[OFR2] η-Hf3N2: V/N = 13.6 Å³/atom
[DFT-r2SCAN] stannite Cu2MnSnS4 (I-42m): net magnetization = 0.62 μB/atom [measured: saturation moment per atom = 0.5875 μB (in a saturating field, 1.4 K, vibrating-sample magnetometry)]
[SevenNet-l3i5+D3(BJ) (machine-learned potential)] cubic Zn3PbTe4 (P-43m, #215): enthalpy of formation = -0.28 eV/atom
[DFT-PBEsol] rhombohedral KLaS2 (R-3m, #166), under uniaxial strain of +1.5% in the [1-100] direction: V/N = 28.4 Å³/atom [measured: unstrained KLaS2 (R-3m): volume = 28.79 Å³/atom (300 K, diffraction)]
[DFT-r2SCAN] AlB3P2As2 (P3m1), -2% biaxial strain in the (0001) plane: lowest optical-branch frequency at the BZ center (negative for an imaginary mode) = 72.67 cm^-1
[DFT-r2SCAN] RePd2 (Cmcm), on the lattice of ReNi2: lowest optical-branch frequency at the BZ center (negative for an imaginary mode) = 157.3 cm^-1
[DFT-PBEsol] cubic VW (Pm-3m, #221), 1/1 superlattice: dimensionless electron–phonon coupling λel-ph = 0.417, electronic mean free path ℓ at 300 K = 10.66 nm
[PBEsol on HSE06 bands + SOC] rhombohedral MgHfN2 (R-3m, #166), pressurized to 2.5 GPa: electron mobility averaged over all directions at 300 K = 303.1 cm2/V·s, μe in the basal plane at 300 K = 311.2 cm2/V·s, μe,∥c (300 K) = 286.9 cm2/V·s, hole mobility at 300 K averaged over x, y and z = 100.0 cm2/V·s, hole mobility perpendicular to the c axis at 300 K = 120.4 cm2/V·s, hole mobility along the c axis at 300 K = 59.16 cm2/V·s
[PET-OMat-S (machine-learned potential)] rhombohedral Cd4ZnSeTe4 (R3m, #160): GH = 14.42 GPa, Hill-averaged Young's modulus = 38.29 GPa, C11 = 59.59 GPa, C12 = 26.86 GPa, C13 = 23.62 GPa, C33 = 65.44 GPa
[DFT-PBEsol] KRuSe2 (R3m): mean density of states in a window of roughly ±0.2 eV centred on EF = 0.940 states/eV per atom, average vF = 2.041 10⁵ m/s, GH = 25.66 GPa, Hill-averaged Young's modulus = 67.17 GPa, C11 = 103.5 GPa, C12 = 55.58 GPa
[DFT-HSE06] rhombohedral Cs2RbMg3H9 (R-3m, #166): calculated lowest direct band-gap energy E_dir = 4.464 eV
[DFT-HSE06] cubic CdHe2HfF6 (Fm-3m, #225), constrained to the CdHe2TiF6 lattice: calculated lowest direct band-gap energy E_dir = 9.717 eV
[DFT-r2SCAN] beta-Sn (I41/amd), +3% uniaxial strain along [110], other dimensions held: average nearest-neighbor distance ⟨dNN⟩ = 3.080 Å, minimum first-shell distance around Sn = 3.080 Å, distance from Sn to its farthest first-shell neighbor = 3.214 Å
[rVV10] Ti2VZn (P4/mmm): enthalpy of formation = -0.08 eV/atom
[DFT-PBEsol] rhombohedral K4ZnSb2 (R-3m, #166), -2% equibiaxial strain in (10-10) (remark: without LO-TO splitting): maximum zone-center phonon frequency (no LO-TO splitting) = 290 cm^-1
[rev-vdW-DF2] cubic RhSn2 (Fm-3m, #225), -1% equibiaxial strain in (001) (remark: without LO-TO splitting): maximum zone-center phonon frequency (no LO-TO splitting) = 147 cm^-1